Compound	Space group	System	Functional	Result	expt.
Sr₃Co₂Ga₆	Immm, orthorhombic	-	PBE	unit cell dimension a 4.418 Å; lattice parameter b 4.545 Å; cell length c 24.47 Å	-
HfSn₂STe₄Se	-	2D slab	PBEsol	unit cell dimension a 3.783 Å; lattice parameter b 20.92 Å; average nearest-neighbor distance 2.730 Å; thickness between the outermost atoms 3.984 Å	-
ordered KTa₀.₅Nb₀.₅O₃	Amm2, orthorhombic	-	r2SCAN	unit cell dimension a 7.971 Å; lattice parameter b 5.676 Å; cell length c 5.687 Å; density 5.783 g/cc; average nearest-neighbor distance 2.103 Å	-
NbCo₂	Fd3̄m, cubic	+0.5% biaxial strain parallel to (111)	PBEsol	unit cell dimension a 6.651 Å; density 9.519 g/cc; average nearest-neighbor distance 2.478 Å; shortest Co–neighbor distance in the first coordination shell 2.345 Å; distance from cobalt to the furthest atom in its first coordination sphere 2.358 Å; lattice strain perpendicular to the (111) planes -0.348 %	unstrained NbCo2 (MgCu2 type (C15), Fd-3m): a = 6.75 Å
rock-salt CaS	Fm-3m	-	PBE	unit cell dimension a 5.717 Å; density 2.564 g/cc; average nearest-neighbor distance 2.859 Å; shortest Ca–neighbor distance in the first coordination shell 2.859 Å; distance from calcium to the furthest atom in its first coordination sphere 2.859 Å	a = 5.689 Å (rock salt, 298 K, X-ray diffraction), density 2.589 g/cm³ (oldhamite, calculated from X-ray cell)
InGa₅SbAs₅	P3m1, trigonal	-	r2SCAN	unit cell dimension a 4.116 Å; cell length c 20.19 Å; density 5.379 g/cc; average nearest-neighbor distance 2.474 Å; shortest In–neighbor distance in the first coordination shell 2.580 Å; distance from indium to the furthest atom in its first coordination sphere 2.816 Å	-
LiCd₅O₃F₅	R3m, rhombohedral	-	PBEsol	unit cell dimension a 6.697 Å; cell length c 16.11 Å; density 5.669 g/cc; average nearest-neighbor distance 2.146 Å; shortest O–neighbor distance in the first coordination shell 2.130 Å; distance from oxygen to the furthest atom in its first coordination sphere 2.239 Å	-
Rb₃Ca₂Cl₇	I4/mmm, tetragonal	+1% biaxial strain parallel to (110)	PBEsol	unit cell dimension a 5.315 Å; cell length c 27.06 Å; density 2.542 g/cc; average nearest-neighbor distance 2.845 Å; shortest Rb–neighbor distance in the first coordination shell 3.216 Å; distance from rubidium to the furthest atom in its first coordination sphere 3.818 Å	-
TaWC2	P4/mmm	+2.4% biaxial strain in the (001) plane	PBEsol	unit cell dimension a 3.185 Å; cell length c 4.352 Å; density 14.62 g/cc; average nearest-neighbor distance 2.176 Å; shortest W–neighbor distance in the first coordination shell 2.176 Å; distance from tungsten to the furthest atom in its first coordination sphere 2.252 Å	-
Zr4AlN3	P63/mmc	-	PBEsol	unit cell dimension a 3.217 Å; cell length c 24.88 Å; density 6.465 g/cc; average nearest-neighbor distance 2.346 Å; shortest Zr–neighbor distance in the first coordination shell 2.246 Å; distance from zirconium to the furthest atom in its first coordination sphere 2.298 Å	-
α-copper indium diselenide	-	-	PBE	unit cell dimension a 5.869 Å; cell length c 11.81 Å; density 5.492 g/cc; average nearest-neighbor distance 2.498 Å	a = 5.79, c = 11.62 Å (chalcopyrite), density 5.89 g/cm³ (chalcopyrite)
Ba₂InSbO₆	P4/mmm, tetragonal	-	PBEsol	unit cell dimension a 4.134 Å; cell length c 8.386 Å; density 7.036 g/cc; average nearest-neighbor distance 2.182 Å	Ba2InSbO6 (tetragonal): density 7.33 g/cm³
rhombohedral cadmium titanate	-	-	PBEsol	unit cell dimension a 5.242 Å; cell length c 14.85 Å; density 5.874 g/cc; average nearest-neighbor distance 1.950 Å	a = 5.26, c = 14.94 Å (E2_2 (ilmenite type)), density 5.8 g/cm³ (ilmenite)
ordered PtSSe₀.₅Te₀.₅	Cm, monoclinic	-1% uniaxial deformation along [100]	LDA	unit cell dimension a 11.33 Å; lattice parameter b 3.738 Å; cell length c 6.441 Å; density 9.641 g/cc; average nearest-neighbor distance 2.450 Å; shortest Te–neighbor distance in the first coordination shell 2.626 Å	-
Ta₂NbMoCo₈	P3m1, trigonal	+1.6% uniaxial deformation along [0001]	PBE	unit cell dimension a 4.739 Å; cell length c 7.839 Å; density 11.13 g/cc; average nearest-neighbor distance 2.486 Å; shortest Ta–neighbor distance in the first coordination shell 2.749 Å; distance from tantalum to the furthest atom in its first coordination sphere 2.967 Å	-
LaRh₃	R3̄m, rhombohedral	at a pressure of 6 GPa	PBEsol	unit cell dimension a 5.216 Å; cell length c 26.02 Å; density 10.91 g/cc; average nearest-neighbor distance 2.702 Å; shortest La–neighbor distance in the first coordination shell 3.012 Å; distance from lanthanum to the furthest atom in its first coordination sphere 3.626 Å	LaRh3 (R-3m) at ambient pressure: a = 5.326, c = 26.46 Å (diffraction)
Nb₆InSn	Pm3̄, cubic	-	PBE	unit cell dimension a 5.326 Å; density 8.692 g/cc; average nearest-neighbor distance 2.712 Å	-
LaNi₂Ge₂	I4/mmm, tetragonal	-	PBEsol	unit cell dimension a 4.157 Å; cell length c 9.790 Å; density 7.883 g/cc; average nearest-neighbor distance 2.534 Å	a = 4.186, c = 9.904 Å (ThCr2Si2-type body-centred tetragonal, 300 K, powder XRD)
Na₃B₂V₃O₁₂	P31m, trigonal	-	PBE+U	unit cell dimension a 8.264 Å; cell length c 4.858 Å	-
HfTaNb₂N₄	P2/m, monoclinic	at a pressure of 10 GPa	r2SCAN	unit cell dimension a 5.373 Å; lattice parameter b 3.108 Å; cell length c 5.385 Å; density 11.77 g/cc; average nearest-neighbor distance 2.180 Å; shortest Hf–neighbor distance in the first coordination shell 2.177 Å	-
cubic bismuth ferrite	-	-	PBEsol	unit cell dimension a 3.802 Å; density 9.453 g/cc; average nearest-neighbor distance 2.058 Å	BiFeO3 (rhombohedral R3c): density 8.33 g/cm³ (powder, X-ray density, XRD Rietveld)
Sn₂OF₂	C2/m, monoclinic	-	r2SCAN+rVV10	unit cell dimension a 9.181 Å; lattice parameter b 7.816 Å; cell length c 5.031 Å; density 5.409 g/cc; average nearest-neighbor distance 2.109 Å; conventional unit-cell parameter β 97.63 deg	a = 9.296, b = 8.076, c = 5.074 Å (diffraction structure determination, on the paper's own axes), density 5.11 g/cm³ (single crystal, measured density)
ordered NbW₀.₅Mo₀.₅S₄	Pmm2, orthorhombic	+1% biaxial strain parallel to (010)	r2SCAN+D3(BJ)	unit cell dimension a 3.292 Å; lattice parameter b 12.15 Å; cell length c 5.706 Å; density 5.253 g/cc; average nearest-neighbor distance 2.424 Å; shortest W–neighbor distance in the first coordination shell 2.408 Å	-
VMnAlC	P6̄m2, hexagonal	-	PBE	unit cell dimension a 2.893 Å; cell length c 12.72 Å; density 5.218 g/cc; average nearest-neighbor distance 2.151 Å	-